Simulation summary

cubic Ti<sub>3</sub>PbO (space group Pm-3m) | MS-B86bl (remark: doubtful) | ΔE<sub>f</sub> -1.0 eV per atom
trigonal ZnS (space group P3m1) | HLE17 | theoretical energy band gap 3.3 eV; vs measured: ZnS (phase not stated): band gap 3.6 eV (bulk)
monoclinic C<sub>5</sub>H<sub>4</sub>N<sub>2</sub>O<sub>2</sub> (space group P2<sub>1</sub>/m), pressure: 2 GPa | r²SCAN+D3(BJ) | volume 9 Å³ per atom; vs measured: C5H4N2O2 (P21/m) at ambient pressure: volume 10.17 Å³/atom (293 K, diffraction)
Ti5N4 (space group I4/m), on the lattice of Hf5N4 | PBEsol | theoretical energy band gap 0.0 eV
NpCuS2 (space group P21/c) | OFR2 | total magnetic moment per atom 1.0 Bohr magnetons per atom
triclinic C<sub>4</sub>H<sub>8</sub>N<sub>10</sub>O<sub>8</sub> (space group P-1) | HSE06+D3(BJ) | theoretical minimum vertical band gap 3.909 eV
monoclinic C<sub>3</sub>H<sub>6</sub>N<sub>6</sub>O<sub>5</sub> (space group P2<sub>1</sub>/c), pressure: 1.5 GPa | HSE06+D3(BJ) (remark: doubtful) | CBM effective mass 7.66 m_e
monoclinic Ca<sub>2</sub>HgO<sub>2</sub>I<sub>2</sub> (space group C2/m) | MS2 | CBM effective mass 0.43 m_e
ZrTa2Si2 (space group P4/mbm) | MACE-MPA-0 (machine-learned potential) | ΔE<sub>f</sub> -0.6 eV per atom
rhombohedral SnCd<sub>6</sub>Se<sub>5</sub>Te<sub>2</sub> (space group R3m) | HSE06 | ΔE<sub>f</sub> -0.6 eV per atom
orthorhombic Pb<sub>3</sub>MgS<sub>4</sub> (space group Pmm2) | r²SCAN | directional harmonic mean hole mass ⟨1/m<sub>h</sub>*⟩⁻¹ 0.189 m_e
tetragonal PdTl<sub>6</sub> (space group P4/mmm) | SevenNet-l3i5 (machine-learned potential) | elastic stiffness constant C<sub>44</sub> 3.98 GPa | Poisson's ratio ν<sub>H</sub> in the Hill approximation 0.435 | longitudinal wave speed c<sub>L</sub> in a polycrystal 1.785 km s⁻¹ | polycrystalline shear wave velocity 0.607 km s⁻¹ | Debye temperature Θ<sub>D</sub> from the average sound velocity 66.68 K